Simulation summary

AgCu5Sn2 [Pmm2] (-0.8% biaxial strain in the (001) plane) was studied in GGA-PBEsol (remark: doubtful: the k-mesh, or the interpolation on it, may be too coarse), where its E$_{strained}$ − E$_{unstrained}$ equals 0.937 meV per atom.
Within r²SCAN+rVV10, epsilon-Ag$_3$Sn (uniaxial [001] strain of -0.8%) is found to have a N(E) within ~0.2 eV of E$_F$ of 0.270 states/eV per atom.
digallium pentatelluride [I4/m] was studied in GGA-PBEsol, where its calculated minimum direct band gap equals 0.709 eV. Experimentally, Ga2Te5 (I4/m) has a smallest direct gap of 1.36 eV (film, optical absorption corrected for scattering).
the nickel tin sulfide NiSnS$_2$ [P-3m1] was studied in LAK, where its N(E) within ~0.2 eV of E$_F$ equals 0.685 states/eV per atom and its average electron speed at the Fermi level equals 4.667 10⁵ m/s.